## cubic perovskite sodium tantalum oxide
DFT (PBEsol) results
volume: 12 A^3/atom
lab value: volume = 12.15 Å³/atom (diffraction)

## Sc$_{5}$AsO$_{4}$ (Immm)
DFT (r2SCAN) results
DOS within ~0.2 eV of E$_{F}$: 0.466 states/eV per atom
polycrystalline shear modulus in the Voigt-Reuss-Hill approximation: 79.09 GPa
E$_{Hill}$: 200.7 GPa
Voigt-Reuss-Hill Poisson ratio ν$_{VRH}$: 0.269
longitudinal wave velocity of the polycrystalline aggregate: 7.335 km/s
transverse elastic wave velocity in the polycrystal: 4.124 km/s

## C$_{14}$H$_{10}$ (P2$_{1}$), at p = 1.5 GPa
MACE-MPA-0+D3(BJ) (machine-learned potential) results
remark: doubtful: it relaxed to a cell whose proportions differ from the given one's by over 8%
volume: 9 A^3/atom
lab value: C14H10 (P21) at ambient pressure: volume = 10.09 Å³/atom (diffraction)

## LiVSe$_{2}$ (R3m)
PBEsol+DMFT results
largest paramagnetic-state d-shell local moment at long times: 0.117 μ_B
largest equal-time local magnetic moment of any d shell: 1.911 μ_B